DFT results

Formula & Space group & System & Theory & Remark & Result & experimental value \\
\hline
LiInTe2 (lithium indium telluride) & I4/mcm, #140 & - & r2SCAN & doubtful: it includes the strain energy of another functional's geometry & formation energy -0.62 eV per atom & - \\
HfZrN (hafnium zirconium nitride) & Cmmm, #65 & (100) face, 15.0 Å slab & AM05 & doubtful: it includes the strain energy of another functional's geometry & surface energy 2.44 J/m² & - \\
InGaAs2 & P3m1 & (11-20) surface, 4.2 Å film & PBE & - & electron affinity 3.64 eV & - \\
(110) TiVGe2Si2 surface & F222, #22 & 4.1 Å slab & PET-MAD-S 1.6 (machine-learned potential) & - & surface energy 1.30 J/m² & - \\
CsMnP (cesium manganese phosphide) & P4/nmm, #129 & - & PBEsol & - & lattice constant a 3.809 Å; lattice constant c 12.10 Å; density 4.140 g/cm³; mean distance to the nearest neighbour 2.652 Å; shortest distance between two atoms 2.261 Å & a = 4.28 Å (powder, 5 K, neutron diffraction) \\
AuH4CoO4 & P-1, #2 & freestanding sheet, 2-layer & r²SCAN+rVV10 & - & ionization potential 3.33 eV & - \\
Al2PSb & R3m & (11-20) surface, 6.2 Å film & rSCAN & - & electron affinity 5.29 eV & - \\
(001) alpha-cristobalite GeO2 surface & P4_12_12, #92 & 14.4 Å slab & r2SCAN & - & ionization potential 8.33 eV & - \\
Pt10PbSnSi2 (platinum lead tin silicide) & Pmmm, #47 & - & PBEsol & - & lattice constant a 3.969 Å; lattice constant b 7.083 Å; lattice constant c 7.953 Å & - \\
PtPdSi2 (platinum palladium silicide) & P2_1/m, #11 & indium dopant on a silicon site (site 1 of 2), (010) biaxial strain ε_∥ = -3% (ordered-cell indexing), 1 of 16 sublattice sites & PBE & - & density of states within about 0.4 eV of the Fermi level 0.220 states/eV per atom & - \\
TiRu2Al intermetallic & P4/mmm, #123 & (110) face, 6.4 Å slab & PBEsol & - & mean distance to the nearest neighbour 2.550 Å; distance between the film's outermost nuclei 4.361 Å; shortest distance between two atoms 2.517 Å & - \\
ordered GaTe0.75S0.25 & P3m1, #156 & bismuth dopant on a sulfur site, 1-in-4 replacement & PBE+D3(BJ) & - & substitution energy 1.45 eV & - \\
TiO2 & P6222 & (10-11) surface, 3.9 Å film & HSEsol & - & calculated smallest direct gap 4.239 eV & bulk TiO2 (anatase, I41/amd): smallest direct gap = 3.5 eV \\
ordered Ge1.5Si1.5C & P3m1, #156 & neutral carbon vacancy (next to 1 Ge and 3 Si), relative to the pure elements, supercell of 32 atoms & PBEsol & - & formation energy -2.32 eV & - \\
(110) Li4NH surface & I4_1/a, #88 & 3.4 Å slab & PBE+D2 & - & ionization potential 2.69 eV & - \\
LaRu2Si2 & I4/mmm & (101) surface, 3.9 Å film & SevenNet-l3i5 (machine-learned potential) & - & surface energy 1.99 J/m² & - \\
WSeTe & R3m, #160 & - & LDA (VWN) & - & calculated band gap 0.70 eV & - \\
(001) orthorhombic MnP surface & Pnma, #62 & 5.9 Å slab & LDA & - & density of states within about 0.2 eV of the Fermi level 0.856 states/eV per atom; spin polarisation near the Fermi level -38.81 %; largest spin moment on one atom 2.743 μB & - \\
Sc2AlN3 (scandium aluminum nitride) & Cmc2_1, #36 & - & PBEsol & - & volume 12.1 Å³ per atom & - \\
RuIr intermetallic & - & thin film exposing the (110) face, approx. thickness: 8 Å, orientation: {100} (parent cubic basis), substitution: Ni for outermost Ir & LDA & - & density of states within about 0.2 eV of the Fermi level 1.429 states/eV per atom & - \\
trigonal Te & - & - & MACE-MPA-0 (machine-learned potential) & doubtful: it relaxed to a cell whose proportions differ from the given one's by over 8% & volume 32.6 Å³ per atom & volume = 33.94 Å³/atom (diffraction) \\
V2RuCoGe2 (vanadium ruthenium cobalt germanide) & Pmn2_1, #31 & (100) face, 7.6 Å slab & LDA & doubtful: it includes the strain energy of another functional's geometry & surface energy 2.18 J/m² & - \\
Sn2GeSe6 & R-3, #148 & freestanding sheet, 2-layer & MS2 & - & ionization potential 6.00 eV & - \\
(100) tetragonal WO3 surface & P4/ncc, #130 & 5.2 Å slab & HSE06 & - & calculated band gap 4.28 eV & bulk WO3 (phase not stated): band gap = 2.8 eV (indirect, approximate) \\
Ga2InN3 (gallium indium nitride) & P-3m1, #164 & (10-10) face, 8.0 Å slab & LDA & - & work function 4.70 eV & - \\
LiRuGa2 intermetallic & Fm-3m, #225 & - & PBE & - & lattice constant a 6.070 Å; density 7.348 g/cm³; mean distance to the nearest neighbour 2.628 Å; shortest distance between two atoms 2.628 Å & a = 6.077 Å (diffraction) \\
WP (tungsten phosphide) & I4_1md, #109 & (110) face, 4.5 Å slab & PBEsol & - & calculated band gap 0.00 eV & bulk WP (Pnma): band gap = 0 eV (a metal, no gap) \\
ZnHfO3 (zinc hafnium oxide) & R3c, #161 & neutral oxygen self-interstitial, 40-atom simulation cell & PBE & - & largest shift of a host atom 1.060 Å & - \\
InAlPSb & P3m1 & - & PET-OMat-S (machine-learned potential) & - & bulk modulus 48 GPa & - \\
K2Be2AsP & P-6m2 & neutral Be vacancy (next to 3 P), 24-atom cell & TPSS & - & calculated widest gap near the Fermi level 0.392 eV; calculated gap between filled and empty levels 0.000 eV & - \\
AlIn2GaAs2P2 & Cmm2, #35 & - & MS2 & doubtful: it includes the strain energy of another functional's geometry & energy of mixing from AlIn2GaAs4 and AlIn2GaP4 in the P-42m structure 6.466 meV/atom & - \\
HgGeO3 & R32, #155 & nitrogen dopant on an oxygen site (2-fold site), 1-in-18 replacement & PBE & - & lattice constant a 5.640 Å; lattice constant c 13.70 Å; mean distance from the doped site to its 2 nearest neighbours 2.006 Å; change in volume per atom -0.033 % & - \\